27R-silicon carbide (-1.6% axial strain in the [11̄00] direction) was studied in GFN1-xTB (tight binding), where its hole mass (harmonic mean over directions) equals 1.053 m_e. When SiC (6H, P63mc) is measured, the hole mass is 1 m_e (p-type, Hall measurements).

In₂N₅Sc₂Y (R3m) (+3% (0001) biaxial strain) was studied in GGA-PBEsol, where its hole mass (harmonic mean over directions) equals 0.602 m_e.

Ba₂Hf₃O₉Sr (P4/mmm) was studied in r2SCAN meta-GGA (remark: doubtful), where its hole mass (harmonic mean over directions) equals 1.355 m_e.

K6Si2O7 (P21/c) was studied in r2SCAN meta-GGA (remark: doubtful), where its hole mass (harmonic mean over directions) equals 7.452 m_e.

AlGa₃P₃Sb (Pmm2) was studied in DFT-LDA, where its hole mass (harmonic mean over directions) equals 0.175 m_e.

NaOH (R3m) (+0.75% shear strain between [0001] and [11-20]) was studied in AM05 (remark: doubtful), where its hole mass (harmonic mean over directions) equals 1.384 m_e.

Within mBJ, ordered Sn₀.₂₅Si₀.₇₅ (P3) (same cell size and shape as GeSi₃) is found to have a hole mass (harmonic mean over directions) of 0.263 m_e.

Within GGA-PBEsol, zincospiroffite (O₈Te₃Zn₂) (+2% (001) biaxial strain) (remark: doubtful) is found to have a hole mass (harmonic mean over directions) of 4.163 m_e.

Within r2SCAN+D3(BJ), B₅GaN₆ (P6̄2m) (-2.4% (112̄0) biaxial strain) is found to have a hole mass (harmonic mean over directions) of 0.993 m_e, an energy relative to the unstrained cell of 14.18 meV/atom and a mean in-plane stress, positive in tension of -9.836 GPa.

TiSiO4 (Fmmm) was studied in GGA-PBE, where its hole mass (harmonic mean over directions) equals 1.536 m_e.

Mn₂MoO₇Sn (Cm) (+1% (001) biaxial strain) was studied in DFT-LDA (remark: doubtful: the gap is so narrow that the bands may be inverted), where its hole mass (harmonic mean over directions) equals 1.629 m_e.

tungsten disulfide (WS₂) (P6₃/mmc) (+1.5% axial strain in the [11̄00] direction) was studied in GLLB-SC, where its hole mass (harmonic mean over directions) equals 0.620 m_e. Experiment gives WS2 (single layer, P63/mmc) a hole mass of 0.4 m_e (monolayer, film, 110 K, ARPES).